Calculations on Ga6AlN7 in I-4m2 with GFN1-xTB (tight binding) yield a B_0 of 98 GPa.
With HSE06, we obtain for Sn2NiF6 in P-3 a m_h* (harmonic average over directions) of 2.929 mₑ and a maximum local spin moment of 1.804 μ_B.
Calculations on Sc4Zn3CdSn4 in #44 with PET-MAD-S 1.6 (machine-learned potential) yield a formation energy of -0.43 eV/atom.
With PET-OMat-S (machine-learned potential), we obtain for LiLaTe2 in #156 an elastic constant C44 of 2.94 GPa and a Poisson's ratio (Voigt–Reuss–Hill average) of 0.354.
With r²SCAN+D3(BJ), we obtain for BaMg2O3 in Immm (at 12 GPa) a lowest q = 0 optical phonon frequency ν_opt (minus sign if imaginary) of 140.6 cm⁻¹, a mean high-frequency relative permittivity of 3.572 and a zero-frequency electronic refractive index (directional average) of 1.890.
Calculations on CuAgIn4Sn4 in Amm2 with SOGGA yield a computed band-gap energy of 0.00 eV.
Calculations on LiSbS in P21/m with MACE-MPA-0 (machine-learned potential) yield a formation energy of -0.73 eV/atom.
With rVV10, we obtain for SrAl2Te4 in #97 a V/N of 33.9 Å³ per atom.
With LDA, we obtain for LaMgPd2Zn in I-4m2 (on the lattice of SrMgPd2Zn) a DOS within ~0.2 eV of E_F of 0.526 states/eV per atom.
With PBEsol, we obtain for ZrNbCSn in #164 a DOS within ~0.2 eV of E_F of 0.394 states/eV per atom, a G_H of 90.22 GPa, a Young's modulus (Voigt–Reuss–Hill average) of 226.5 GPa, an elastic constant C11 of 252.6 GPa, an elastic constant C12 of 80.29 GPa and an elastic constant C13 of 116.5 GPa.
With EAM (force field), we obtain for PtPdAg4 in #47 a G_H of 42.42 GPa, a Young's modulus (Voigt–Reuss–Hill average) of 115.9 GPa, a Poisson's ratio (Voigt–Reuss–Hill average) of 0.366, a longitudinal sound velocity v_l (polycrystalline) of 3.954 km/s, a transverse wave speed c_T in a polycrystalline solid of 1.819 km/s and a Debye characteristic temperature from elastic data of 243.0 K.
With DSH+SOC, we obtain for Ba4Y3LuO10 in #8 (-1% biaxial strain parallel to (010)) a computed band-gap energy of 5.52 eV.
With LDA, we obtain for Ca2ZnCd3Ga2Al2 in C2 (+0.75% shear strain between [001] and [010]) a DOS within ~0.2 eV of E_F of 0.344 states/eV per atom.
Calculations on Y3Co2Zn in P4/mmm with r²SCAN+rVV10 yield a DOS within ~0.2 eV of E_F of 0.640 states/eV per atom, a degree of spin polarisation around E_F of 10.87 % and a maximum local spin moment of 1.393 μ_B.
Calculations on YRhGe3 in #107 with r2SCAN yield a lowest q = 0 optical phonon frequency ν_opt (minus sign if imaginary) of 87.24 cm⁻¹.
With LDA, we obtain for Hf4PtPd in #123 (remark: without LO-TO splitting) a highest optical phonon frequency at Γ of 177 cm⁻¹.
Calculations on Pb5Sb2OTe in #123 with PBEsol yield a V/N of 29.4 Å³ per atom.
Calculations on ZrV4W in #216 (under 9 GPa pressure) with optB88-vdW yield a DOS within ~0.2 eV of E_F of 1.367 states/eV per atom.
Calculations on ZnTe in #216 with PBEsol+D3(BJ) yield a V/N of 27.0 Å³ per atom. Measurements on it find a volume of 28.22 Å³/atom (diffraction).
With HSE06+D3(BJ), we obtain for Hf2TiTe6 in P-3m1 (+2% biaxial strain in the (0001) plane) a computed band-gap energy of 0.00 eV.
With PBEsol, we obtain for gamma-TaNO (-1.2% biaxial strain parallel to (100)) a static dielectric constant κ of 33.8.
With r2SCAN, we obtain for Ba2Tl2O5 in Ima2 (-1.2% biaxial strain in the (001) plane) an E_strain of 2.411 meV atom⁻¹ and a mean biaxial stress (tension positive) of -1.750 GPa.
With PBEsol, we obtain for TaCo2Al in #225 a formation energy of -0.48 eV/atom.
With PBEsol, we obtain for PbGeSi4 in #156 a B_0 of 68 GPa.